First-principles data

ordered Mg0.5Zn0.5Se2 (P21/c, monoclinic), (010) surface plane; r2SCAN+rVV10; E_surf: 0.5 J/m^2
ReIr (Pmma); G₀W₀@r2SCAN; G0W0 quasiparticle lifetime of electrons 2 eV above the Fermi level: 9.9 fs; inelastic mean free path (IMFP) of 2 eV electrons from G₀W₀: 4.1 nm; inelastic mean free path (IMFP) of 5 eV electrons from G₀W₀: 1.9 nm; G0W0 hole lifetime at 2 eV: 14.7 fs; inelastic mean free path (IMFP) of 2 eV holes from G₀W₀: 6.4 nm
MgAl2Si3O10 (P-1, triclinic); r2SCAN; theoretical E_g (direct): 6.19 eV
BaTaVO6 (Pmc21, orthorhombic); an optimally tuned hybrid (PBE-based); tuned short-range exact-exchange admixture: 14.2 %; Wannier spread Ω of the orbital used for tuning: 1.24 Å²
PtBe4Al (P-6m2, hexagonal), (10-11) surface plane; r2SCAN; E_surf: 1.8 J/m^2
Ni3MnO4 (Cmmm, orthorhombic), (010) surface plane; r2SCAN+U; E_surf: 1.0 J/m^2
antiperovskite Fe4N; r2SCAN; atomic volume: 11 Å3/atom [measured: Fe4N (P-43m): volume 10.89 Å³/atom (diffraction)]
LuB3O6 (Cc, monoclinic); HSE06; theoretical E_g (direct): 7.09 eV
Sc2Mg2O (Fd-3m); a learned potential, on a structure that the potential relaxed and DFT didn't; volume after relaxation with a machine-learning interatomic potential instead of DFT: 20.78 Å3/atom; E_f (MLIP energy and geometry, not DFT-relaxed): -1.278 eV per atom; ML-potential decomposition energy (negative if stable, structure relaxed by the potential and not by DFT): 70 meV/atom
CuAu3Ga2Al2Te8 (P-4, tetragonal), temperature: 900, bands: hse06, doping: 19; Boltzmann transport at a constant relaxation time (r2SCAN's bands fitted to HSE06's, with spin-orbit coupling); CRTA Seebeck coefficient α at 900 K for 10¹⁹ cm⁻³ electron doping: -208 uV/K; m*_cond (10¹⁹ electrons/cm³, 900 K): 0.16 m_e; N_v*K* for 10¹⁹ electrons/cm³ at T = 900 K: 1.0; power factor S²σ at optimal electron doping at 900 K for a relaxation time of 10 fs: 19.0 μW/(cm K²); best-axis power factor S²σ at optimal electron doping at 900 K for a relaxation time of 10 fs: 25.4 μW/(cm K²); n-type power factor anisotropy at 900 K (best-axis peak over worst-axis value at the same doping): 2.7
CuNbO3 (R3c, rhombohedral); Meep, on r2SCAN+U with the gap of HSE06; extinction ratio of the wire grid at 248 nm: 14.8 dB; transmittance of the wire-grid polariser at a wavelength of 248 nm: 61 %
Pd5InAs (P4/mmm); r2SCAN; atomic volume: 16 Å3/atom
Bi2Sb2Te3 (R-3m, rhombohedral); r2SCAN+D4; elastic shear modulus: 19 GPa; modulus of elasticity: 48 GPa
NaLiYScSeS3 (R3m, rhombohedral); r2SCAN (remark: without LO-TO splitting); maximum zone-center phonon frequency (no LO-TO splitting): 357 cm⁻¹
PbGeTeSe (R3m, rhombohedral); HSE06; theoretical E_g (direct): 1.01 eV
Cu2CdGeTe3S (Cm, monoclinic); r2SCAN+rVV10; total magnetic moment per atom: 0.0 μ_B/atom
TaSiAs (P4/nmm), spin-orbit: if heavy; the Boltzmann equation for a metal (on r2SCAN's electron-phonon coupling, with PBEsol's spin-orbit correction); phonon contribution to the electrical resistivity at 300 K at the r2SCAN level, with any spin-orbit coupling (SOC) correction included: 61.22 uOhm cm; ρ_ph(300 K) along the best-conducting direction (r2SCAN, SOC-corrected where applicable): 58.83 uOhm cm; resistivity anisotropy ρ_max/ρ_min (r2SCAN, with any spin-orbit correction): 1.13; electronic mean free path ℓ at T = 300 K from r²SCAN, with any spin–orbit coupling correction included: 7.3 nm; Drude scattering time τ at 300 K: 16.1 fs; electrical resistivity of a square nanowire 8 nm wide at 300 K (r2SCAN, with any SOC correction): 108.9 uOhm cm
α-quartz SiO2; r2SCAN; crystallographic density D_x: 2.63 g/cc; energy above the lowest-energy combination of other phases: -390 meV/atom; cohesive energy E_c: 6.47 eV per atom [measured: density 2.65 g/cm³ (β-quartz (low-temperature form, trigonal), 293 K), cohesive energy 1851 kJ/mol (quartz, 0 K)]
Li4MgZr15N20 (P4/m, tetragonal); r2SCAN; elastic shear modulus: 173 GPa; modulus of elasticity: 419 GPa
InAlP2 (I-42d), temperature: 300, bands: hse06, carriers: holes, doping: 19; phonons at Γ and the response to a field (r2SCAN+rVV10); static dielectric constant used in AMSET: 10.9; effective polar phonon energy: 45 meV
V4C2P (Cmcm, orthorhombic); r2SCAN; total magnetic moment per atom: 0.0 μ_B/atom
Heusler Fe2VGe; r2SCAN; theoretical bandgap: 0.0 eV
La3Au3Bi4 (I-43d, cubic); r2SCAN+rVV10; K_0: 74 GPa
ScSe2 (C2/m); Boltzmann equation in r2SCAN; relative coherence contribution to the lattice thermal conductivity at 300 K (BTE, r2SCAN): 2.21 %; anisotropy factor κ_lat(max)/κ_lat(min) at T = 300 K from the BTE with the r2SCAN meta-GGA: 2.73; smallest principal value of the lattice thermal conductivity tensor at 300 K from the Boltzmann transport equation with r²SCAN: 2.80 W m-1 K-1; r2SCAN average phonon linewidth-to-frequency ratio at 300 K: 1.5 %; orientationally averaged κ_lat at 300 K from r2SCAN: 5.76 W m-1 K-1